DFT results

Within r²SCAN, the neutral hydrogen interstitial (Hᵢ) in rock-salt indium(III) nitride (32-atom cell, N-rich) (remark: doubtful) is found to have an E_f of 1.62 eV.
Within rev-vdW-DF2, a neutral missing nitrogen atom (v(N)) (site 6 of 6) in N6 Nb1 Ta5 [No. 6] (24-atom cell) is found to have an electronic DOS in a window of about ±0.4 eV centered on the Fermi energy of 0.227 states/eV per atom.
Within PBEsol+D3(BJ), the neutral lithium interstitial (Liᵢ) in wurtzite aluminum nitride (48-atom cell, from the pure elements) (remark: doubtful: it includes the strain energy of another functional's geometry) is found to have an E_f of 3.56 eV.
Within SevenNet-0+D3(BJ) (machine-learned potential), a neutral missing nitrogen atom (v(N)) (site 4 of 4) in Ge3 N8 Si3 [No. 5] (28-atom cell, from the pure elements) is found to have an E_f of 3.96 eV.
Ca1 Mg2 O6 W1 [No. 14] was studied in GGA-PBEsol, where its formation energy referenced to the P21/c phases of Ca₃WO₆ and Mg₃WO₆ equals 52.10 meV/atom.
A neutral missing oxygen atom (v(O)) (next to 2 Si and 1 Sn) in O8 Si3 Sn1 [No. 12] (48-atom cell) was studied in HSE06@PBE, where its computed maximum bandgap in the neighbourhood of the Fermi energy equals 4.583 eV and its computed E_LUMO − E_HOMO equals 4.583 eV.
Within GGA-PBEsol, a neutral missing lutetium atom (v(Lu)) in xenotime-type lutetium arsenate (48-atom cell, from the pure elements) is found to have an E_f of 15.98 eV.
A (101̄0) slab of wurtzite zinc(II) oxide (11.4 Å film) was studied in PBE+D3 (remark: doubtful: it includes the strain energy of another functional's geometry), where its surface energy equals 1.13 J/m^2.
Within GGA-PBEsol, Cd substituting for In in a sheet of InGaSe2 (11.1% Cd) (remark: doubtful) is found to have a net spin magnetic moment per cell of 0.500 μ_B and a maximum site-projected spin moment of 0.053 μ_B.
Sb substituting for Sn in SnGe6C [P3m1] (1 in 4) was studied in GGA-PBEsol, where its substitutional energy equals 0.96 eV.
La1 Sb2 Y1 [No. 166] was studied in MACE-MPA-0 (machine-learned potential), where its average volume per atom equals 32.5 Å³ per atom.
Within GGA-PBEsol, a sheet of Ga6Te2SeS3 (remark: doubtful: the cell and its end members may not have kept one structure) is found to have an E_mix (reference: Ga₂TeS and Ga₂SeS sheets of the same type) of -2.546 meV/atom.
A neutral arsenic-on-antimony antisite defect (As(Sb)) in As2 Ga1 In2 Sb1 [No. 156] (24-atom cell, from the pure elements) was studied in PET-OMat-S (machine-learned potential), where its E_f equals -0.42 eV.
Within GGA-PBE, a (112̄0) slab of BiSb (bismuth antimonide) [No. 160] (13.3 Å film) is found to have a conduction band minimum below the vacuum level of 4.18 eV.
Within GGA-PBEsol, a (110) slab of B2 NiMn (12.2 Å film) is found to have a magnetic moment per atom of 2.16 μ_B/atom.
Within r²SCAN, a sheet of Ga6Te3SeS2 is found to have an average nearest-neighbor distance of 2.478 Å, a geometric thickness (center to center of the outermost atoms) of 4.879 Å, an a-axis lattice constant of 6.717 Å, a mean interatomic distance between selenium and its 3 nearest neighbouring atoms of 2.534 Å and a mean interatomic distance between sulfur and its 3 nearest neighbouring atoms of 2.409 Å.
Within r²SCAN, a (110) slab of anatase iridium dioxide [No. 141] (4.1 Å film) is found to have a work function of 5.32 eV.
Within MACE-MPA-0 (machine-learned potential), ZrGe₂ (zirconium digermanide) [No. 11] is found to have an average volume per atom of 18.2 Å³ per atom. Measurements on ZrGe2 (Cmcm) find a volume of 17.78 Å³/atom (diffraction).
The neutral hydrogen interstitial (Hᵢ) in bcc vanadium (32-atom cell) was studied in GGA-PBE, where its maximum host-atom displacement equals 0.089 Å.
Within GGA-PBEsol, a (110) slab of β-GaAlO₃ (8.7 Å film) is found to have an ionization energy of 6.77 eV.
Within HSE, a (112̄0) slab of Al2 As3 B1 [No. 156] (5.8 Å film) (remark: doubtful: the step to a band edge, which was taken from another method's bands, may not hold here) is found to have an ionization energy of 5.02 eV.
Within GGA-PBE, a (100) slab of Co2 Ir1 Pt1 [No. 119] (7.3 Å film) (remark: doubtful: it includes the strain energy of another functional's geometry) is found to have a surface energy of 2.64 J/m^2.
A (100) slab of Hf1 N1 Ti1 [No. 65] (13.9 Å film) was studied in LDA, where its electronic DOS in a window of about ±0.2 eV centered on the Fermi energy equals 0.602 states/eV per atom.
Within LDA, oxygen on the carbon site (O(C)) in C1 Hf1 N1 Zr1 [No. 160] (1 in 7) is found to have an electronic DOS in a window of about ±0.4 eV centered on the Fermi energy of 0.245 states/eV per atom.
A neutral N vacancy (site 4 of 8) in SnSi5N8 [Pm] (28-atom cell, from the pure elements) was studied in PBEsol+D3(BJ) (remark: doubtful: it includes the strain energy of another functional's geometry), where its E_f equals 3.19 eV.
Within GGA-PBE, LiC6 [Cmmm] is found to have an electronic DOS in a window of about ±0.4 eV centered on the Fermi energy of 0.167 states/eV per atom.
Within r²SCAN, a neutral calcium-on-hafnium antisite defect (Ca(Hf)) in Ca1 Hf2 Mg1 P4 [No. 123] (64-atom cell) is found to have an electronic DOS in a window of about ±0.4 eV centered on the Fermi energy of 0.252 states/eV per atom.
Within MACE-MPA-0 (machine-learned potential), C1 N2 Ta2 W1 [No. 38] is found to have a polycrystalline shear modulus in the Voigt-Reuss-Hill approximation of 131.9 GPa and a VRH Young's modulus of 349.7 GPa.
Within SCAN, NiS (nickel monosulfide) [No. 131] (remark: doubtful: it includes the strain energy of another functional's geometry) is found to have a ΔEf of -0.46 eV atom⁻¹. Measurements on NiS (millerite, R3m) find a formation enthalpy of -82 kJ/mol (298.15 K).
Within GGA-PBEsol, S1 Te1 Zn2 [No. 156] is found to have an a-axis lattice constant of 4.032 Å, a unit cell dimension c of 6.634 Å, a theoretical density of 5.163 g cm⁻³, an average nearest-neighbor distance of 2.399 Å and a mean interatomic distance between zinc and its 4 nearest neighbouring atoms of 2.481 Å.
Bi substituting for Si in Ni2SiO4 [Fd-3m] (1 in 4) was studied in GGA-PBEsol, where its a-axis lattice constant equals 8.212 Å, its ⟨d⟩ from the doped site to its 4 NNs equals 2.124 Å and its relative change in volume per atom equals 7.308 %.
Within rSCAN, Au1 In4 [No. 12] is found to have an electronic DOS in a window of about ±0.2 eV centered on the Fermi energy of 0.373 states/eV per atom.